Calculated properties

formula	symmetry	system	functional	remark	volume [Å³/atom]	experiment
potassium scandium niobium oxide KScNb2O6	I-42m, #121	-	DFT-PBEsol	-	12.0	-
CoCdSb2S2	Pm, #6	(001) in-plane biaxial strain of -2%	DFT (LDA)	-	19.4	-
Th-Co compound Th2Co17	R-3m, #166	-	MACE-MPA-0 (machine-learned potential)	-	13.0	-
InGaP2	P3m1	-	PW91	-	23.7	-
AlB3Sb4	P-43m	-	revTPSS	-	20.8	-
Sn	Ia-3	-	DFT-r2SCAN	-	32.2	Sn (I41/amd): volume = 27.05 Å³/atom (diffraction)
Ag5Cl4Br	C2/m, #12	(001) in-plane biaxial strain of -3%	MACE-MPA-0 (machine-learned potential)	-	22.6	-
palladium zinc tin germanide Pd3Zn3SnGe	Pm, #6	(001) in-plane biaxial strain of +3.6%	DFT-PBEsol	-	15.7	-
Mo-Cr-Ni compound MoCrNi2	P4/mmm, #123	(001) in-plane biaxial strain of +1.2%	DFT-PBE	doubtful	12.3	-
Fe-Co-Pt-Ni compound Fe2Co2PtNi	Amm2, #38	-	MACE-MPA-0 (machine-learned potential)	-	12.2	-
calcium cadmium copper oxide Ca3CdCu2O6	P2/m, #10	-	SevenNet-0 (machine-learned potential)	-	12.9	-
MnP-type PdGe	Pnma, #62	-	DFT-PBEsol	-	15.8	volume = 15.75 Å³/atom (diffraction)